DFT results

compound  symmetry  case  experiment  theory  result
AuAg3Cu8Sn4 intermetallic  Cm  -  -  PBE  lattice constant a 11.60 angstrom; b 8.903 angstrom; c lattice constant 5.818 angstrom
GaBNP  Pmn21  Hg substituting for B, 1 in 8  -  r2SCAN  lattice constant a 3.230 angstrom; b 5.652 angstrom; c lattice constant 5.402 angstrom; mean separation between the doped site and its nearest neighbour (NN) 2.218 angstrom; volumetric strain based on volume per atom 5.345 %
MnP-type WP  -  -  a = 5.722, b = 3.243, c = 6.211 Å (MnP-type orthorhombic, 300 K, Pnma setting, powder X-ray diffraction, on the paper's own axes), density = 12.3 g/cm³ (MnP-type)  PBE  lattice constant a 5.754 angstrom; b 3.269 angstrom; c lattice constant 6.251 angstrom; calculated density 12.13 g/cm^3; nearest-neighbor distance averaged over all atoms 2.474 angstrom; shortest interatomic contact 2.474 angstrom
LuReNiAl intermetallic  F-43m  -  -  PBEsol  lattice constant a 6.271 angstrom
rock-salt ZrN  Fm-3m  -  a = 4.61 Å (rock salt), density = 7.09 g/cm³ (cubic, 298 K)  PBE  lattice constant a 4.594 angstrom; calculated density 7.208 g/cm^3; nearest-neighbor distance averaged over all atoms 2.297 angstrom; mean N–neighbor distance (6 nearest neighbors) 2.297 angstrom
Sn3S5Se  P3m1  -  -  PBE+D3(BJ)  lattice constant a 3.695 angstrom; c lattice constant 17.63 angstrom
lanthanum tin sulfide La2SnS5  Pbam  bismuth incorporated on the tin sublattice (Bi_Sn), 1 in 4  -  PBE  lattice constant a 7.870 angstrom; b 11.46 angstrom; c lattice constant 4.091 angstrom; average distance from the dopant site to its 6 nearest neighbors 2.782 angstrom; volumetric strain based on volume per atom 1.016 %
InCr3O4Cl4  Fmm2  -  -  rev-vdW-DF2  lattice constant a 6.611 angstrom; b 7.770 angstrom; c lattice constant 15.69 angstrom; calculated density 3.927 g/cm^3; nearest-neighbor distance averaged over all atoms 2.120 angstrom; avg. interlayer spacing 7.845 angstrom
TiAl intermetallic  -  (110)-oriented film, about 10 Å thick ({100} on the underlying cubic axes)  -  PBE  lattice constant a 3.988 angstrom; b 4.076 angstrom; nearest-neighbor distance averaged over all atoms 2.789 angstrom; vertical height h between the lowest and highest atoms 7.910 angstrom
indium gallium nitride InGa2N3  P3m1  magnesium incorporated on the gallium sublattice (Mg_Ga) (site 2 of 4), 1 in 12  -  PBEsol  lattice constant a 3.298 angstrom; c lattice constant 16.22 angstrom; average distance from the dopant site to its 4 nearest neighbors 2.090 angstrom; volumetric strain based on volume per atom 0.336 %
Fe  I4/mmm  under +3% of biaxial strain in the (001) plane  -  PBE  lattice constant a 2.914 angstrom; c lattice constant 2.749 angstrom
Si2CGe  P3m1  gallium incorporated on the silicon sublattice (Ga_Si) (next to 1 Ge and 3 Si), 25% Ga  -  PBE  lattice constant a 3.473 angstrom; c lattice constant 6.163 angstrom